{"compound": "Mg2HgCd2S5", "space_group": "R3m", "method": "r²SCAN", "remark": "without LO-TO splitting", "highest phonon wavenumber at q = 0 (without LO–TO splitting) [cm^-1]": 389}
{"compound": "H3BOF4", "space_group": "P-1", "system": "under 1.5 GPa", "method": "rVV10", "remark": "without LO-TO splitting", "highest phonon wavenumber at q = 0 (without LO–TO splitting) [cm^-1]": 3142}
{"compound": "TaSi", "space_group": "Pnma", "method": "GGA-PBEsol", "remark": "without LO-TO splitting", "highest phonon wavenumber at q = 0 (without LO–TO splitting) [cm^-1]": 442}
{"compound": "CaSrO2", "space_group": "P4/mmm", "method": "GGA-PBEsol", "remark": "without LO-TO splitting", "highest phonon wavenumber at q = 0 (without LO–TO splitting) [cm^-1]": 377}
{"compound": "Li2O", "space_group": "Fm-3m", "system": "+3% uniaxial strain along [001]", "method": "rigid-ion Morse (force field)", "remark": "without LO-TO splitting", "highest phonon wavenumber at q = 0 (without LO–TO splitting) [cm^-1]": 558, "experimental value": "unstrained Li2O (antifluorite, Fm-3m): highest zone-centre phonon 520 cm⁻¹ (powder, Raman spectroscopy)"}
{"compound": "BiBa4Te2Br", "space_group": "I4/mmm", "system": "cell parameters taken from Sr4BiTe2Br", "method": "r²SCAN", "remark": "without LO-TO splitting", "highest phonon wavenumber at q = 0 (without LO–TO splitting) [cm^-1]": 143}
{"compound": "Rh5Sb3", "space_group": "Cmmm", "method": "r²SCAN", "remark": "without LO-TO splitting", "highest phonon wavenumber at q = 0 (without LO–TO splitting) [cm^-1]": 246}
{"compound": "TaY3O7", "space_group": "C2221", "method": "GGA-PBEsol", "remark": "without LO-TO splitting", "highest phonon wavenumber at q = 0 (without LO–TO splitting) [cm^-1]": 880}
{"compound": "Li3SbS3Te", "space_group": "R3m", "method": "r²SCAN", "remark": "without LO-TO splitting", "highest phonon wavenumber at q = 0 (without LO–TO splitting) [cm^-1]": 419}
{"compound": "NiFeCo2Zr2", "space_group": "C2/m", "method": "r²SCAN", "remark": "without LO-TO splitting", "highest phonon wavenumber at q = 0 (without LO–TO splitting) [cm^-1]": 312}
{"compound": "Cu4La4O4SSe3", "space_group": "P4mm", "method": "GGA-PBEsol", "remark": "without LO-TO splitting", "highest phonon wavenumber at q = 0 (without LO–TO splitting) [cm^-1]": 527}
{"compound": "Ti2ZrSe6", "space_group": "P-3m1", "system": "uniaxial strain ∥ [1-100]: -3.6%", "method": "rVV10", "remark": "without LO-TO splitting", "highest phonon wavenumber at q = 0 (without LO–TO splitting) [cm^-1]": 285}
{"compound": "BiAgCaO4", "space_group": "I-4", "method": "MACE-MPA-0 (machine-learned potential)", "remark": "without LO-TO splitting", "highest phonon wavenumber at q = 0 (without LO–TO splitting) [cm^-1]": 541}
{"compound": "In3PAsSb", "space_group": "Cm", "method": "PET-OMat-S (machine-learned potential)", "remark": "without LO-TO splitting", "highest phonon wavenumber at q = 0 (without LO–TO splitting) [cm^-1]": 287}
{"compound": "Zr2Ta4C3", "space_group": "P31m", "method": "HSE", "remark": "without LO-TO splitting", "highest phonon wavenumber at q = 0 (without LO–TO splitting) [cm^-1]": 659}
{"compound": "ZnMg3O4", "space_group": "R-3m", "system": "uniaxial strain ∥ [1-100]: -0.8%", "method": "GGA-PBEsol", "remark": "without LO-TO splitting", "highest phonon wavenumber at q = 0 (without LO–TO splitting) [cm^-1]": 653}
{"compound": "Ca2AuAs", "space_group": "Fm-3m", "method": "vdW-DF", "remark": "without LO-TO splitting", "highest phonon wavenumber at q = 0 (without LO–TO splitting) [cm^-1]": 179}
{"compound": "NbNaK2O4", "space_group": "I-4", "method": "GGA-PBEsol", "remark": "without LO-TO splitting", "highest phonon wavenumber at q = 0 (without LO–TO splitting) [cm^-1]": 804}
{"compound": "Ga2ZnGeN4", "space_group": "I-42m", "method": "GGA-PBEsol", "remark": "without LO-TO splitting", "highest phonon wavenumber at q = 0 (without LO–TO splitting) [cm^-1]": 713}
{"compound": "Ge3PbC4", "space_group": "Pm", "method": "GGA-PBEsol", "remark": "without LO-TO splitting", "highest phonon wavenumber at q = 0 (without LO–TO splitting) [cm^-1]": 1074}
{"compound": "ZnGeAs2", "space_group": "P-4m2", "method": "r²SCAN", "remark": "without LO-TO splitting", "highest phonon wavenumber at q = 0 (without LO–TO splitting) [cm^-1]": 283, "experimental value": "ZnGeAs2 (I-42d): highest zone-centre phonon 276 cm⁻¹ (room-temperature micro-Raman)"}
{"compound": "CuBa2O2F", "space_group": "R-3m", "system": "(0001) in-plane biaxial strain of +1%", "method": "r²SCAN+D3(BJ)-ATM", "remark": "without LO-TO splitting", "highest phonon wavenumber at q = 0 (without LO–TO splitting) [cm^-1]": 642}
{"compound": "Cu2SiO3", "space_group": "Cmc21", "system": "(100) in-plane biaxial strain of -1.6%", "method": "rVV10", "remark": "without LO-TO splitting", "highest phonon wavenumber at q = 0 (without LO–TO splitting) [cm^-1]": 1098}
{"compound": "Ga2At3", "space_group": "I41/amd", "method": "DFT-LDA", "remark": "without LO-TO splitting", "highest phonon wavenumber at q = 0 (without LO–TO splitting) [cm^-1]": 128}